Q: What does r²SCAN give for epsilon1-Cu3Ge (Pmmn) (with lattice parameters ordered a < b)?
A: The cell parameter a is 4.1694 angstrom, the cell parameter along the b axis is 5.2348 angstrom and the unit cell dimension c is 4.5298 angstrom.
In experiments on Cu3Ge (Pmmn), a = 4.2 Å (on the paper's own axes).